Calculated properties

the monoclinic Si2C3(001) surface (No. 12) (4.2 Å film) was studied in PBEsol, where its average nearest-neighbour interatomic distance equals 1.650 Å, its height difference between the highest and lowest nuclei in the film equals 3.670 Å and its smallest interatomic separation equals 1.388 Å. the rhombohedral gallium monophosphide(0001) surface (No. 166) (6.4 Å film) was studied in r2SCAN, where its E_vac − E_CBM equals 2.83 eV. Experiment gives GaP (F-43m) an electron affinity of 3.7 eV. Within PBEsol, the rhombohedral Al3Ni2(10-11) surface (No. 166) (4.7 Å film) is found to have an average nearest-neighbour interatomic distance of 2.331 Å, a height difference between the highest and lowest nuclei in the film of 3.375 Å and a smallest interatomic separation of 2.285 Å. hexagonal ScCd3 (No. 194) was studied in r2SCAN, where its volume equals 21.1 Å³ per atom. Experimentally, it has a volume of 21.05 Å³/atom (diffraction). A 2D sheet of monoclinic NbWS4 (No. 8) (1 layer) was studied in PBE+D3(BJ), where its cleavage energy equals 0.59 J/m2. The neutral V_Te defect in trigonal Mg4Se3Te (No. 156) (32-atom cell) was studied in HSE06@PBE, where its calculated widest gap in the density of states around E_F equals 1.797 eV and its calculated occupied-unoccupied gap equals 1.797 eV. Within PET-OMat-S+D3(BJ) (machine-learned potential), a 2D sheet of alpha-anhydrous magnesium chloride (No. 166) (1 layer) is found to have a cleavage energy of 0.20 J/m2. The neutral V_Ga defect in rhombohedral AlGa3AsP3 (No. 160) (32-atom cell) was studied in PBEsol (remark: doubtful: the moment doesn't fit the electron count, so bands are partly filled on this k-mesh), where its total spin moment m_s of the cell equals 1.717 Bohr magnetons and its largest atomic spin magnetic moment equals 0.143 Bohr magnetons. the cubic tantalum monoboride(001) surface (No. 225) (11.5 Å film) was studied in PBE+SOC, where its DOS within ~0.2 eV of E_F equals 0.235 states/eV per atom. A 2D sheet of PbSnBr4 was studied in PBE, where its E_vac − E_VBM equals 6.54 eV. Within r2SCAN, the trigonal Sn3CGe2(11-20) surface (No. 156) (4.1 Å film) is found to have an E_vac − E_VBM of 4.70 eV. A sheet of 1T-TiTe2 (P-3m1) (3 layers) was studied in LDA, where its cleavage energy equals 0.46 J/m2. Within PBEsol, the rhombohedral distrontium nitride(11-20) surface (No. 166) (5.7 Å film) is found to have a workfunction of 2.32 eV. Within LDA, W substituting for Ta in TaVC2 (R-3m) (1 in 7) is found to have a DOS within ~0.4 eV of E_F of 0.431 states/eV per atom. ScGaO3 (R3c) was studied in PBEsol, where its volume equals 10.6 Å³ per atom. Within optB88-vdW, the D022 niobium trialuminide(100) surface (3.8 Å film) is found to have a DOS within ~0.2 eV of E_F of 1.010 states/eV per atom.